Calculated properties

Task: estimate the r2SCAN meta-GGA result for Sc2SiO5 (space group I41/amd).
Answer: second-order elastic constant C33 227.9 GPa, second-order elastic constant C44 98.40 GPa, VRH Poisson's ratio 0.270, longitudinal wave speed c_L in a polycrystal 9.637 km s⁻¹, speed of sound (shear waves, polycrystal) 5.406 km s⁻¹ and Θ_D (elastic) 772.3 K

Task: estimate the vdW-DF-C09 result for a neutral O vacancy (site 1 of 3) in Ba3Mn2CoO9 (space group R3m) (30-atom cell, from the pure elements) (remark: doubtful: it includes the strain energy of another functional's geometry).
Answer: energy of formation 3.41 eV

Q: What does HSE06 hybrid DFT give for a neutral Sc vacancy in ScBi3O6 (space group P21/c) (40-atom cell, from the pure elements) (remark: doubtful: it includes the strain energy of another functional's geometry)?
A: The energy of formation is 10.50 eV.

Q: What does HSE06 hybrid DFT give for Sr5AgZn4(110) surface (space group #123) (d_slab = 10.7 Å) (remark: doubtful)?
A: The density of states within about 0.2 eV of the Fermi energy is 0.726 states/eV per atom.

Q: What does AM05 give for Hg substituting for Cu in LuFe4Cu3O12 (space group Im-3) (1 in 6) (remark: doubtful)?
A: The spin polarisation near the Fermi level is -26.15 %.

Task: estimate the r2SCAN meta-GGA result for a substitutional Pd impurity in hcp Ni (1 out of 36).
Answer: density of states within about 0.4 eV of the Fermi energy 1.376 states/eV per atom, spin polarisation near the Fermi level -78.16 %, total spin magnetic moment of the cell 24.28 μ_B and highest spin moment of any atom 0.761 μ_B

Q: What does r2SCAN meta-GGA give for a thin (110)-oriented layer of MgNi2Ga (~8 Å thick, outermost Ga replaced by In) (remark: doubtful)?
A: The density of states within about 0.2 eV of the Fermi energy is 0.454 states/eV per atom.

Task: estimate the r²SCAN+D3(BJ) result for a S dopant on a Se site (site 3 of 3) in SbSe (space group #164) (1 out of 24).
Answer: lattice parameter along the a axis 4.072 Å, cell parameter along the c axis 23.15 Å, mean distance between the dopant and its 6 nearest neighbours 2.940 Å and lattice volume change on a per-atom basis -0.285 %

Q: What does HSE06 hybrid DFT give for a N dopant on a P site in Ga4Al2PAs5 (space group #146) (1 out of 4)?
A: The calculated largest E_g near the Fermi energy is 1.226 eV and the calculated E_LUMO − E_HOMO is 1.226 eV.

Task: estimate the optB88-vdW result for NbPtGe(001) surface (space group #62) (d_slab = 7.5 Å).
Answer: calculated band gap 0.00 eV
Experimentally, bulk NbPtGe (Pnma) has a band gap of 0 eV (metallic, no gap).

Task: estimate the HSE06 hybrid DFT result for a neutral Au vacancy in Ni2AuInSb (space group P3m1) (45-atom cell, from the pure elements) (remark: doubtful: it includes the strain energy of another functional's geometry).
Answer: energy of formation 0.88 eV

Task: estimate the GGA-PBEsol result for Mg4RhAu2Ag(11-20) surface (space group #166) (d_slab = 9.1 Å).
Answer: workfunction 4.11 eV